- orthorhombic ordered Ta₀.₅Nb₀.₅P (Imm2, no. 44), uniaxial ε_[010] = +1%, ε⊥ = 0: MACE-MPA-0 (machine-learned potential) wavenumber of the lowest-lying optical phonon at the Brillouin zone centre (negative if imaginary) 116.1 cm-1
- In3Al3AsSb5 (Pmm2), +2% biaxial strain in the (001) plane, other dimensions held: MACE-MPA-0+D3(BJ) (machine-learned potential) energy difference ΔE with respect to the unstrained lattice 8.386 meV per atom, ⟨σ∥⟩ (tension positive) 2.099 GPa
- cubic NbHf₃O₈ (Pm3̄m, no. 221): PET-OMat-S (machine-learned potential) atomic volume 10.8 Å^3/atom
- tetragonal Ni₂PtCoCu₄ (P4/mmm, no. 123): vdW-DF DOS within ~0.2 eV of EF 1.221 states/eV per atom, spin polarization near EF -65.45 %, largest atomic spin magnetic moment 1.608 μ_B
- orthorhombic Al₂InPAs₂ (Imm2, no. 44), -1.2% (010) biaxial strain: GFN1-xTB (tight binding) atomic volume 22.6 Å^3/atom
- Zn2SbBr (P3m1): LDA calculated energy band gap 0.00 eV
- wurtzite SiC, ε_[11̄00] = -3%, uniaxial: GFN1-xTB (tight binding) atomic volume 11.1 Å^3/atom; vs expt.: unstrained SiC (P63mc): volume 10.34 Å³/atom (diffraction)
- trigonal ordered Cd₀.₅Zn₀.₅S₀.₅Se₀.₅ (P3m1, no. 156): PBE0 calculated energy band gap 2.39 eV; vs expt.: Cd0.5Zn0.5S0.5Se0.5 (wurtzite, P63mc): band gap 2.45 eV (film, 300 K, optical transmission)
- cubic ZnS: PET-OMat-S (machine-learned potential) ΔE relative to P63mc (form 1) -0.29 meV per atom
- orthorhombic Sn₈AuPd (C222, no. 21): PBE B0 52 GPa
- WMoSe4, sheet, +1% biaxial strain in its plane: HSE06 calculated energy band gap 1.99 eV
- tetragonal Ba₄KSb₃O (I4/mcm, no. 140), -2.25% (010) biaxial strain: r2SCAN energy difference ΔE with respect to the unstrained lattice 6.608 meV per atom, ⟨σ∥⟩ (tension positive) -1.329 GPa
- monoclinic Al₅GaP₆ (Cm, no. 8), +1% (100) biaxial strain: PBEsol maximum distance from Al to its first-shell neighbors 2.378 angstrom, ε⊥ (normal to the (100) plane) -1.027 %
- triclinic ZrHf₂Ge₃N₈ (P1, no. 1), in the Hf₂ZrSi₃N₈ lattice: PBE (remark: doubtful) direction-averaged hole mass mh (harmonic mean) 1.949 m_0
- LaMgBiSb (P4/nmm): MACE-MPA-0 (machine-learned potential) B0 47 GPa
- anti-CdCl2-type Cs2O (R-3m), at 1 GPa: r2SCAN atomic volume 31.7 Å^3/atom; vs expt.: Cs2O (R-3m) at ambient pressure: volume 33.10 Å³/atom (diffraction)